Simulation summary

| compound | symmetry | case | method | remark | result | experiment |
|---|---|---|---|---|---|---|
| TaAl | P63/mmc | - | PBEsol | - | density of states within about 0.2 eV of the Fermi energy 0.498 states/eV per atom; Fermi-surface average of vF 5.776 10⁵ m/s; isotropic shear modulus μ (Hill approximation) 98.55 GPa; E_VRH 246.6 GPa; single-crystal elastic constant C11 287.6 GPa; single-crystal elastic constant C12 127.3 GPa | - |
| W2GeP | P4mm | - | LDA | without LO-TO splitting | highest Γ-point phonon frequency 322 cm^-1 | - |
| CsMg4As3 | P4/mmm | - | MACE-MPA-0 (machine-learned potential) | without LO-TO splitting | highest Γ-point phonon frequency 278 cm^-1 | - |
| AgZnVO4 | I-4 | - | PBEsol | - | K0 64 GPa | - |
| CaGeS2 | Pm | lattice parameters set to CaGeSe2 values | GW (G₀W₀@HSE06) | - | calculated lowest direct bandgap 1.533 eV | - |
| ordered K0.5Rb0.5HI2 | I422 | - | r²SCAN+D3(BJ)-ATM | - | average ε∞ 3.329; isotropically averaged refractive index n(λ → ∞) 1.825; extraordinary minus ordinary refractive index -0.260 | - |
| Ag5AuCu2 | I4/mmm | - | PBEsol | without LO-TO splitting | highest Γ-point phonon frequency 218 cm^-1 | - |
| TlAsF6 | R-3 | - | PBEsol | doubtful: two programs disagree under PBEsol | minimum optical phonon frequency ω_min at the Γ point (imaginary modes negative) 33.40 cm^-1 | - |
| CuCNTe | R3m | - | WC | - | calculated VBM–CBM gap 1.54 eV | - |
| Hf3Si2 | P4/mbm | (001) in-plane biaxial strain of +1%, no out-of-plane cell relaxation | r2SCAN | - | density of states within about 0.2 eV of the Fermi energy 0.645 states/eV per atom; elastic strain energy 4.201 meV/atom; ⟨σ∥⟩ (tension positive) 3.588 GPa | - |
| LiBrF4 | I-4 | - | PET-MAD-S 1.6 (machine-learned potential) | - | mean atomic volume 14.8 Å3/atom | - |
| BaZrV2O8 | P-3m1 | - | HSE06+BSE | - | binding energy of the first direct exciton 1.477 eV; spectral position of the lowest-energy bright exciton 3.253 eV; RI at 589 nm (incl. excitons) 2.027 | - |
| ordered Mg0.25Cd0.75Se0.25Te0.75 | Pmm2 | +1% [010] uniaxial strain | PBEsol | - | minimum optical phonon frequency ω_min at the Γ point (imaginary modes negative) 31.89 cm^-1 | - |
| Ta2Co | I4/mcm | -2% biaxial strain parallel to (001) | r²SCAN+SOC | - | calculated VBM–CBM gap 0.00 eV | unstrained Ta2Co (C16, I4/mcm): band gap 0 eV (a metal, no gap) |
| Cd6TiO8 | Fm-3m | - | SevenNet-0 (machine-learned potential) | - | K0 125 GPa | - |
| Nb2VAu9 | P-3m1 | - | r2SCAN | doubtful: two programs disagree under PBEsol | magnetization M 0.73 Bohr magnetons per atom | - |
| ordered In0.5Al0.5Sn | P4/mmm | - | PET-OMAD-S (machine-learned potential) | doubtful: it relaxed to a cell whose proportions differ from the given one's by over 8% | single-crystal elastic constant C44 15.22 GPa; Voigt-Reuss-Hill Poisson ratio ν_VRH 0.435; longitudinal sound velocity vl (polycrystalline) 3.033 km s⁻¹; polycrystalline shear wave velocity 1.027 km s⁻¹; Debye temperature from elastic constants 120.8 K | - |
| Ta4Pd | I4/mmm | - | HSE06 | - | calculated VBM–CBM gap 0.00 eV | - |
| Y6Al2O | Fm-3m | - | PBEsol | - | mean atomic volume 23.5 Å3/atom | - |
| SrCu4P2 | R-3m | lattice parameters set to BaCu4P2 values | PBEsol | - | density of states within about 0.2 eV of the Fermi energy 0.253 states/eV per atom | - |
| 1T-PdSe2 | P-3m1 | -2% [0001] uniaxial strain | HSE06 | without LO-TO splitting | highest Γ-point phonon frequency 246 cm^-1 | unstrained PdSe2 (orthorhombic puckered pentagonal layered, Pbca): highest zone-centre phonon 271.5 cm⁻¹ (300 K, Raman) |
| Sr2MnO2Cl2 | I4/mmm | +0.8% uniaxial strain along [001] | PBEsol | - | magnetization M 0.60 Bohr magnetons per atom | - |
| Ru2ZnAl3 | Cmmm | - | PBEsol | - | ΔEf -0.51 eV/atom | - |
| CaMg2AsP | P3m1 | 1:1 superlattice | MGGAC | - | orientationally averaged effective hole mass (harmonic average) 0.411 m_e | - |